DFT results

Task: estimate the PET-OMAD-S (machine-learned potential) result for Sc2Ti6As3P (Amm2).
Answer: energy of formation -1.02 eV per atom

Q: What does PBE0@PBE give for a sheet of Ga2TeSe (P3m1) (3 layers)?
A: The calculated smallest direct gap is 1.929 eV.
Experimentally, GaTe0.5Se0.5 (alloy, monoclinic, C2/m) has a band gap of 1.8 eV (nanostructure, photoluminescence).